DFT results

Within PBEsol, PtSbTe (space group No. 198) is found to have a magnetic moment of 0.00 μ_B/atom.
Within r2SCAN+rVV10, La3GaSe2 (space group Fddd) is found to have a magnetic moment of 0.00 μ_B/atom.
Within r2SCAN+rVV10, Sc4P3Te (space group No. 194) is found to have a magnetic moment of 0.00 μ_B/atom.
Mg4Sb2O9 (space group No. 2) was studied in r2SCAN, where its magnetic moment equals 0.00 μ_B/atom.
Within r2SCAN+rVV10, AlLu4N3 (space group No. 194) is found to have a magnetic moment of 0.00 μ_B/atom.
Within HSE06+D3, SrLiSb (space group No. 62) is found to have a magnetic moment of 0.00 μ_B/atom.
Within HSE06, MgSrO2 (space group No. 62) is found to have a magnetic moment of 0.00 μ_B/atom.
Within r2SCAN, Hf2(CN2)N2 (space group P-3m1) is found to have a magnetic moment of 0.00 μ_B/atom.
Sc3AsTe3 (space group No. 221) was studied in r2SCAN+rVV10, where its magnetic moment equals 0.00 μ_B/atom.
Within r2SCAN, Sn5GaNiY2 (space group No. 38) is found to have a magnetic moment of 0.00 μ_B/atom.
Within r2SCAN, W15Mo16Bi (space group F-43m) is found to have a magnetic moment of 0.00 μ_B/atom.
Within r2SCAN, Lu2Mn2O7 (space group Fd-3m) is found to have a magnetic moment of 0.55 μ_B/atom. Measurements on Lu2Mn2O7 (Fd-3m) find a saturation moment per atom of 0.4727 μB (powder, 5 K, magnetization versus field).